Computed values

Crystal & Space group & Case & Method & Remark & Result & experimental value \\
\hline
tetragonal BiNaS$_{2}$ & I4$_{1}$/amd & +1% equibiaxial strain in (001) & DFT (PBEsol) & - & effective mass of electrons 0.15 m0 & - \\
orthorhombic CoO & Cmc2$_{1}$ & - & DFT (PBE) & doubtful & density of electronic states g(E) within roughly 0.4 eV on either side of the Fermi level 0.585 states/eV per atom & - \\
PdIr2Si3 & P4mm & - & DFT (PBEsol) & - & density of electronic states g(E) within roughly 0.4 eV on either side of the Fermi level 0.482 states/eV per atom & - \\
rocksalt FNa & - & - & RPBE & - & volume 14.1 Å^3/atom & volume 12.44 Å³/atom (303 K, diffraction) \\
tetragonal BrHSr & P4/nmm & constrained to the SrHI lattice & r2SCAN meta-GGA & - & calculated energy gap 4.45 eV & - \\
orthorhombic MgN$_{2}$Si & - & +1% biaxial strain in (010), no Poisson relaxation & DFT (PBE) & - & calculated energy gap 3.82 eV & unstrained MgN2Si (wurtzite-type superstructure, orthorhombic, Pna21): band gap 5.6 eV (powder, X-ray absorption and emission spectroscopy) \\
trigonal Hf$_{2}$S$_{3}$Se & P3m1 & - & HSE06@PBE & - & calculated E$_{g}$^dir 2.290 eV & - \\
Cu3Au-type Au$_{3}$Pd & - & - & SevenNet-l3i5 (machine-learned potential) & - & volume 17.4 Å^3/atom & - \\